Calculated properties

DFT (PBEsol) run on MgCdZnTe3 (Imm2) (remark: doubtful) finished: ε(0) = 10.3
DFT (PBEsol) run on K2AsOF5 (I4mm) finished: ε(0) = 6.3
r²SCAN+D3(BJ)-ATM run on Fr2AgGaF6 (Fm-3m) finished: ε(0) = 8.0
DFT-LDA run on Al2In2P3Sb (Pmm2) (remark: doubtful) finished: ε(0) = 13.3
DFT (PBEsol) run on Sr2H3Br (P-3m1) finished: ε(0) = 10.9
r²SCAN+D3(BJ) run on A-type Y2O3 (P-3m1) finished: ε(0) = 18.1 [observed: Y2O3 (Ia-3): static permittivity = 15 (approximate value)]
r2SCAN meta-GGA run on NaAg2InCl6 (R3), (0001) biaxial strain, ε = -1.5% finished: ε(0) = 7.9
DFT (PBEsol) run on TiSiC2 (R3m), (0001) biaxial strain, ε = -1% (remark: doubtful) finished: ε(0) = 21.6
r2SCAN meta-GGA run on YWN3 (R3c) finished: ε(0) = 64.7
DFT (PBEsol) run on K4SnPbSe2Te2 (Pm) (remark: doubtful) finished: ε(0) = 11.0
DFT (PBEsol) run on Li2Cu2TiS4 (I-42m) finished: ε(0) = 8.0
r²SCAN+D3(BJ) run on Cs2CaH2F2 (I4/mmm) finished: ε(0) = 7.3
DFT (PBEsol) run on monoclinic Cu2SiS3 (Cc) (remark: doubtful) finished: ε(0) = 11.1
DFT (PBEsol) run on MgZn7O8 (P3m1) (remark: doubtful) finished: ε(0) = 9.5
SOGGA run on Ba2AlNbO6 (Fm-3m) finished: ε(0) = 25.0
DFT (PBEsol) run on scheelite-type YVO4, +2% uniaxial strain parallel to [001] finished: ε(0) = 16.7 [observed: unstrained YVO4 (I41/amd): static permittivity = 11.03 (polycrystal, microwave TE01δ resonator)]
r2SCAN meta-GGA run on Ag2PtF6 (R-3) finished: ε(0) = 6.4
r2SCAN meta-GGA run on Ga2Se2Te (I4_1md), +0.5% uniaxial strain parallel to [001] finished: ε(0) = 8.8
DFT (PBEsol) run on Zr3Pd4BiAs3 (I222) (remark: doubtful) finished: ε(0) = 22.8
DFT (PBEsol) run on Sr2PtO4 (Cmmm) (remark: doubtful) finished: ε(0) = 10.8
DFT (PBEsol) run on Sr2ZrTiO6 (Pm) finished: ε(0) = 9.3
r2SCAN meta-GGA run on Be2Al2Si2P3N3 (P1) (remark: doubtful: differences from other cells or methods may come from unequal k-meshes, smearings or other settings) finished: ε(0) = 12.9
r2SCAN meta-GGA run on PbHg2MgS4 (I-4) finished: ε(0) = 16.0
DFT (PBEsol) run on SrBe2P2 (P-3m1) (remark: doubtful) finished: ε(0) = 16.0